- cubic CsLiPb₂ [Fd-3m, No. 227]: DFT-PBE ρ 5.65 g/cm^3, decomposition energy ΔE_d (compound minus competing phases) 35 meV atom⁻¹, cohesive energy E_c 2.29 eV/atom, density of states at the Fermi level 0.16 per eV per atom
- trigonal NaYF₄ [P3, No. 143]: DFT-r2SCAN bulk modulus K 85 GPa
- orthorhombic NbMnBe [Pnma, No. 62]: PBEsol+DMFT at 600 K with a fixed double counting smaller of the magnetic-ion shares of the valence and conduction band edge states in DMFT, taken as 0 when no gap exists or a wide band sets it 0.0 %, mean persistent Mn moment (DMFT) 1.1 Bohr magnetons
- monoclinic Li₂TiO₃ [Cc, No. 9]: DFT-PBE average volume per atom 11.4 Å^3/atom [experiment: Li2TiO3 (C2/c): volume = 8.86 Å³/atom (diffraction)]
- Rb6K2Pd3Sb8 [C2/m]: r²SCAN+rVV10 average volume per atom 35.2 Å^3/atom
- orthorhombic Bi₂TeS₂ [Immm, No. 71]: r²SCAN+D4 ρ 6.29 g/cm^3, decomposition energy ΔE_d (compound minus competing phases) 105 meV atom⁻¹
- Eu2TiO3Br [P4/nmm]: DFT-PBE average volume per atom 17.9 Å^3/atom
- tetragonal Rb₂K₂NiH₄ [I4/mmm, No. 139]: DFT-HSE06 computed energy band gap 0.65 eV
- orthorhombic ScPdSn [Pnma, No. 62]: DFT-PBE magnetization M 0.00 μ_B/atom
- rhombohedral BiI₃: r²SCAN+D4 formation energy from the elements -0.53 eV/atom [experiment: formation enthalpy = -151 kJ/mol (298 K)]
- orthorhombic CdNi(CN)₄ [Immm, No. 71]: DFT-r2SCAN magnetization M 0.00 μ_B/atom
- orthorhombic K₂TiSe₃ [Cmcm, No. 63]: HSEsol magnetization M 0.00 μ_B/atom